Calculated properties

- Pd7Au5 (space group C2/m): r2SCAN meta-GGA formation energy -0.06 eV per atom
- Zr10Sn3Sb3 (space group P-62m): r2SCAN+rVV10 formation energy -0.74 eV per atom
- NaGe2N3 (space group Cmc21): r2SCAN+rVV10 formation energy -0.39 eV per atom
- Ba3Al2Si2 (space group Immm): r2SCAN meta-GGA formation energy -0.46 eV per atom
- CuInSnS4 (space group P4122): r2SCAN meta-GGA formation energy -0.60 eV per atom
- Ca2Ni7AlP3 (space group I-4m2): r2SCAN meta-GGA formation energy -0.75 eV per atom
- BiGeTe3 (space group R-3): HSE06+D3 formation energy -0.17 eV per atom
- Y3Si6N11 (space group P4bm): r2SCAN meta-GGA formation energy -1.53 eV per atom
- PtSnS (space group P213): r2SCAN+rVV10 formation energy -0.68 eV per atom
- DyCoSi (space group Pnma): r2SCAN meta-GGA formation energy -0.69 eV per atom
- La2ZnNiO6 (space group R-3): HSE06 hybrid DFT formation energy -2.35 eV per atom
- BaLaAlO4 (space group P212121): r2SCAN meta-GGA formation energy -3.41 eV per atom
- Ca7Ni12WO32 (space group P1): r2SCAN+U formation energy -1.60 eV per atom
- Sr7CaRh8Te8O48 (space group C2): r2SCAN meta-GGA formation energy -1.62 eV per atom
- MgGa2SnN4 (space group Pmn21): r2SCAN meta-GGA formation energy -0.55 eV per atom
- Pb15ZnTe16 (space group Im-3m): HSEsol formation energy -0.42 eV per atom
- Sr3Ga2O6 (space group C2/m): r2SCAN meta-GGA formation energy -2.57 eV per atom
- La2HfO5 (space group Pnma): r2SCAN meta-GGA formation energy -3.77 eV per atom
- ScZr3B (space group Pm-3m): r2SCAN meta-GGA formation energy -0.10 eV per atom
- HfTiN2 (space group C2/m): r2SCAN meta-GGA formation energy -1.90 eV per atom
- Mg2CdZn2S5 (space group I-4m2): r2SCAN meta-GGA formation energy -1.20 eV per atom
- AgCuZnGeTe4 (space group I-4): r2SCAN meta-GGA formation energy -0.23 eV per atom
- Mg4VO5 (space group C2/m): r2SCAN+U formation energy -2.86 eV per atom
- thorium sesquisulfide (space group C2/m): r2SCAN+rVV10 formation energy -2.07 eV per atom [expt.: Th2S3 (Pnma): formation enthalpy -1082.7 kJ/mol (298 K)]
- Hf3Re (space group Immm): DFT (PBEsol) formation energy -0.18 eV per atom
- Fe3Rh4Si (space group I4/mmm): r2SCAN meta-GGA formation energy -0.41 eV per atom
- MoRu4Al3 (space group Im-3m): r2SCAN meta-GGA formation energy -0.59 eV per atom
- FeCd15Sn16As24P8 (space group P1): r2SCAN+rVV10 formation energy -0.16 eV per atom
- La5Al2 (space group C2/c): r2SCAN meta-GGA formation energy -0.24 eV per atom
- La3SnN2 (space group Pmmn): HSE06 hybrid DFT formation energy -1.18 eV per atom
- monoclinic zinc tungstate: DFT (PBEsol) formation energy -1.99 eV per atom [expt.: formation enthalpy -1231 kJ/mol, or -2.126 eV/atom (298 K, Kubaschewski's thermochemical tables)]
- CuZn3InS5 (space group Cm): r2SCAN meta-GGA formation energy -0.82 eV per atom